First-principles data

Q: What does LDA give for CrRuIr2 in P4/mmm?
A: The calculated E_g is 0.0 eV.

Q: What does GGA-PBEsol give for tetragonal PdPtLiZn in #139?
A: The calculated E_g is 0.0 eV.

Task: estimate the MACE-MPA-0 (machine-learned potential) result for tetragonal CaLaRh4Ge4 in #123 (remark: without LO-TO splitting).
Answer: highest Γ-point phonon frequency 222 cm⁻¹

Q: What does GGA-PBEsol give for TiIrGe in P-6m2?
A: The E_form is -0.8 eV atom⁻¹.

Task: estimate the r²SCAN result for CuAg3Cd2Ge2S2Te6 in P1 (at 8 GPa).
Answer: mean atomic volume 24 Å³ per atom

Task: estimate the PET-OMAD-S (machine-learned potential) result for tetragonal Cu3Sn2Sb in #123.
Answer: lowest zone-centre optic mode frequency (negative when imaginary) -29.53 cm⁻¹

Q: What does HSE06+D3 give for hexagonal N (elemental nitrogen) in #194 (-2% biaxial strain in the (0001) plane)?
A: The calculated E_g is 9.2 eV.
In experiments on N2 (Pa-3), the optical gap is 8.5 eV (film, 6 K, VUV absorption).

Task: estimate the GGA-PBEsol result for Ru6PtNi2 in P-3m1.
Answer: mean atomic volume 13 Å³ per atom

Task: estimate the PET-MAD-S 1.6 (machine-learned potential) result for ThCr2Si2-type BaCu2S2.
Answer: mean atomic volume 19 Å³ per atom
Measurements on BaCu2S2 (Pnma) find a volume of 19.67 Å³/atom (diffraction).

Q: What does SevenNet-l3i5 (machine-learned potential) give for cubic HfWMn4 in #216 (remark: without LO-TO splitting)?
A: The highest Γ-point phonon frequency is 307 cm⁻¹.

Task: estimate the SCAN+rVV10 result for monoclinic CoCu4Al5 in #12.
Answer: mean density of states in a window of roughly ±0.2 eV centred on E_F 0.316 states/eV per atom

Task: estimate the SevenNet-0 (machine-learned potential) result for monoclinic Li2YScTe4 in #10.
Answer: E_form -1.3 eV atom⁻¹